Computed values

crystal	symmetry	system	theory	result	observed
AlS	-	atomically thin sheet, constrained to the AlSe lattice	r²SCAN	ionization energy 5.51 eV	-
MgCdZrGeO₆	R3	-	GGA-PBEsol	V/N 11.2 A^3/atom	-
In₄P₂AsSb	C2	-	r²SCAN	E_f -0.31 eV/atom	-
cinnabar-type CdTe	P3₁21	ε_biax = -1.5% in the (10-10) plane	CHGNet 0.3.0 (machine-learned potential)	V/N 32.3 A^3/atom	unstrained CdTe (F-43m): volume = 34.01 Å³/atom (diffraction)